First-principles data

PBEsol predicts that Pb3B4O6F6 (space group P1) has a cell volume per atom of 12 Å³ per atom.
r2SCAN gives WTlCl5 (space group C2/m) a cell volume per atom of 27 Å³ per atom.
HSE06 predicts that NbTiSrRbO6 (space group Pm) has a cell volume per atom of 13 Å³ per atom.
r2SCAN+U gives GaFeF6 (space group R-3) a cell volume per atom of 12 Å³ per atom.
r2SCAN predicts that Zr2Ir2Si (space group I4/mmm) (no spin) has a cell volume per atom of 20 Å³ per atom.
r2SCAN+rVV10 gives TaNa2CsSe4 (space group I-42m) a cell volume per atom of 32 Å³ per atom.
r2SCAN predicts that Fe2SrBaO5 (space group Immm) has a cell volume per atom of 14 Å³ per atom.
r2SCAN gives AlZr2 (space group I4/mcm) a cell volume per atom of 21 Å³ per atom.
HSE06 predicts that NiAgF4 (space group P2_1/c) has a cell volume per atom of 13 Å³ per atom.
r2SCAN+rVV10 predicts that Nb4SiTe4 (space group P4/mcc) has a cell volume per atom of 30 Å³ per atom.
r2SCAN+U predicts that FeBiO3 (space group P31c) has a cell volume per atom of 13 Å³ per atom. In the lab, FeBiO3 (R3c) shows a volume of 12.36 Å³/atom (296 K, diffraction).
r2SCAN+U predicts that VThO3 (space group Pnma) has a cell volume per atom of 13 Å³ per atom.
r2SCAN+rVV10 gives Na2O2·2H2O (space group C2/m) a cell volume per atom of 8 Å³ per atom.
r2SCAN+U predicts that V2CrO5 (space group Cc) has a cell volume per atom of 10 Å³ per atom.
r2SCAN+D3 gives MgSiO2(OH)2 (space group Pm) a cell volume per atom of 7 Å³ per atom.
r2SCAN gives BiSnCd (space group R-3m) a cell volume per atom of 36 Å³ per atom.
r2SCAN gives CoMnO4H (space group P2_1) a cell volume per atom of 8 Å³ per atom.
PBE predicts that trirutile WTaLiO6 has a cell volume per atom of 12 Å³ per atom.
r2SCAN gives Sr3Tb2Si3O12 (space group Pnma) a cell volume per atom of 14 Å³ per atom.
r2SCAN predicts that NiSr2H4 (space group C2/m) has a cell volume per atom of 15 Å³ per atom.
r2SCAN predicts that FeRbO2 (space group Pna2_1) has a cell volume per atom of 17 Å³ per atom. When FeRbO2 (Pbca) is measured, the volume is 16.86 Å³/atom (298 K, diffraction).
r2SCAN predicts that Ni2Ti7Sb8 (space group Cm) has a cell volume per atom of 21 Å³ per atom.
PBE gives YTiOs (space group P4/nmm) a cell volume per atom of 21 Å³ per atom.
r2SCAN predicts that SnLi2Se3 (space group Cc) has a cell volume per atom of 26 Å³ per atom. As measured, it has a volume of 25.08 Å³/atom (173 K, diffraction).